Computed values

Bi4O3Te3, isolated sheet by PET-OMat-S+D3(BJ) (machine-learned potential) → frequency of the lowest Γ-point optical mode (negative values denote imaginary frequencies) -66.85 1/cm
WSeTe, sheet by SevenNet-l3i5 (machine-learned potential) (remark: doubtful: it relaxed to a cell whose proportions differ from the given one's by over 8%) → frequency of the lowest Γ-point optical mode (negative values denote imaginary frequencies) 58.20 1/cm
fluorite-type CoSi2 [No. 225], (001) plane strained biaxially by -1.2% by CHGNet 0.3.0 (machine-learned potential) → frequency of the lowest Γ-point optical mode (negative values denote imaginary frequencies) 59.10 1/cm
SnVGe2 [No. 25] by PBEsol → frequency of the lowest Γ-point optical mode (negative values denote imaginary frequencies) -106.9 1/cm
SiO2 [Fd-3m], +0.5% biaxial strain in the (111) plane by PET-OMAD-S+D3(BJ) (machine-learned potential) → frequency of the lowest Γ-point optical mode (negative values denote imaginary frequencies) -85.72 1/cm
KCdI3 [No. 221], 6 GPa by PBEsol → frequency of the lowest Γ-point optical mode (negative values denote imaginary frequencies) -28.47 1/cm
ZrPtGe [No. 216] by PW91 → frequency of the lowest Γ-point optical mode (negative values denote imaginary frequencies) 169.3 1/cm, relative permittivity ε_r (electronic contribution, averaged over directions) 17.94, mean long-wavelength refractive index 4.236, refractive index difference n_e − n_o 0.000
ZrTiO4 [I-4m2], -1% biaxial strain in the (001) plane by LDA (remark: doubtful) → frequency of the lowest Γ-point optical mode (negative values denote imaginary frequencies) 33.60 1/cm
ordered Si0.5Ge0.5 [No. 166], (11-20) plane strained biaxially by -1.5% by PBEsol → frequency of the lowest Γ-point optical mode (negative values denote imaginary frequencies) 69.00 1/cm
galena (PbS) [Fm-3m], +2.4% shear strain between [001] and [110] by PBE → frequency of the lowest Γ-point optical mode (negative values denote imaginary frequencies) 25.90 1/cm
In3Ag5O4 [No. 12] by MACE-MPA-0 (machine-learned potential) → frequency of the lowest Γ-point optical mode (negative values denote imaginary frequencies) -53.15 1/cm
ordered Hf0.25Zr0.25Ti0.5O2 [No. 25] by PBEsol → frequency of the lowest Γ-point optical mode (negative values denote imaginary frequencies) -151.2 1/cm
Ga2AlP3 [No. 44], strained +2.25% in shear between [001] and [100] by PBE → frequency of the lowest Γ-point optical mode (negative values denote imaginary frequencies) 101.1 1/cm, relative permittivity ε_r (electronic contribution, averaged over directions) 9.716
Sr2AlNbO6 [No. 123] by MACE-MPA-0 (machine-learned potential) → frequency of the lowest Γ-point optical mode (negative values denote imaginary frequencies) 55.91 1/cm
cristobalite-like BPO4 by PBEsol → frequency of the lowest Γ-point optical mode (negative values denote imaginary frequencies) 224.2 1/cm, relative permittivity ε_r (electronic contribution, averaged over directions) 2.647, mean long-wavelength refractive index 1.627, refractive index difference n_e − n_o 0.006 [experimental value: electronic permittivity 2.7 (tetragonal I-4, single crystal, in the basal plane, 300 K, FTIR reflectivity), refractive index 1.597 (high-cristobalite type, at 589 nm, mean index), size of the birefringence 0.0056 (at 589 nm)]
ScTaO4 [P-4m2] by SevenNet-l3i5+D3(BJ) (machine-learned potential) → frequency of the lowest Γ-point optical mode (negative values denote imaginary frequencies) -137.2 1/cm